CuAuO2 [R-3m] / DFT (PBE) / volume per atom 12.2 Å3/atom
Sn7Ge [P-43m], +1.5% biaxial strain in the (110) plane / DFT (PBE) / volume per atom 35.8 Å3/atom
HfSnW2N4O4 [Cm] / DFT (PBEsol) / volume per atom 13.7 Å3/atom
SnSiO4 [I41md] / DFT (PBE) / volume per atom 10.3 Å3/atom
Zr5AgSb3 [P63/mcm], uniaxial strain ε = -1.6% along [11-20] / DFT (PBE) / volume per atom 21.4 Å3/atom
HgS [P3121], at 1 GPa / SevenNet-0 (machine-learned potential) / volume per atom 22.2 Å3/atom; vs observed: HgS (P3221) at ambient pressure: volume = 23.55 Å³/atom (diffraction)
CuInGeS4 [I-4] / DFT (PBE) / volume per atom 23.2 Å3/atom
SnCSi2O8 [Imm2] / DFT (PBEsol) / volume per atom 9.9 Å3/atom
Mg14CdSb [P-6m2] / SevenNet-l3i5 (machine-learned potential) / volume per atom 22.8 Å3/atom
Cd3SeTe2 [P3m1] / DFT-LDA / volume per atom 31.1 Å3/atom
NaCuNb2O6 [R3] / WC / volume per atom 11.4 Å3/atom
CrB-type HfAl [Cmcm], at 20 GPa / MS2 / volume per atom 16.4 Å3/atom